HSE06 run on potassium bismuth sulfide in P-3m1 finished: V/N = 27.5 Å3/atom; vs expt.: KBiS2 (R-3m): volume = 27.18 Å³/atom (293 K, diffraction)
PET-OMat-S (machine-learned potential) run on BiSeO in I4/mmm finished: V/N = 21.2 Å3/atom